Computed values

* InAl2Sb3 (P3m1), at 4.5 GPa: PBEsol V/N 28.7 A^3/atom
* Mo2RuCuAl8 (Pmm2): PBEsol V/N 17.6 A^3/atom
* NbMoS4 (P-6m2), at 1.5 GPa: PBE+D3(BJ) V/N 17.5 A^3/atom
* orthorhombic AlGa (No. 65): PET-OMAD-S (machine-learned potential) V/N 17.1 A^3/atom
* tetragonal Ni7Co2Fe3 (No. 115), -2.4% biaxial strain in the (001) plane: PBEsol V/N 10.4 A^3/atom
* AgCuSnSe3 (Cm): PBEsol V/N 24.8 A^3/atom
* monoclinic Mg10GeBi (No. 5), at 4.5 GPa: PBEsol V/N 20.6 A^3/atom
* NiAuSn6Bi2 (C2), -1.5% biaxial strain in the (010) plane: PET-OMat-S (machine-learned potential) V/N 25.7 A^3/atom
* wurtzite indium(III) nitride (No. 186): SCAN V/N 15.6 A^3/atom [observed: volume = 15.39 Å³/atom (diffraction)]
* orthorhombic Ta3HfO8 (No. 71), at 3 GPa: PBE V/N 12.1 A^3/atom
* monoclinic Al4Zn3Mg3N8 (No. 5), +3% uniaxial strain along [010]: PBEsol V/N 11.2 A^3/atom
* PdNi7Si8 (Pm): GFN1-xTB (tight binding) (remark: doubtful: it relaxed to a cell whose proportions differ from the given one's by over 8%) V/N 14.2 A^3/atom
* monoclinic Al8Rh2PtRu (No. 12): PET-OMat-S (machine-learned potential) V/N 17.2 A^3/atom
* trigonal Zr3CN2 (No. 164): PBEsol V/N 12.1 A^3/atom
* orthorhombic CuInO (No. 67), at 6 GPa: PBEsol V/N 14.4 A^3/atom
* hexagonal Co3Si2 (No. 187): PBEsol V/N 11.5 A^3/atom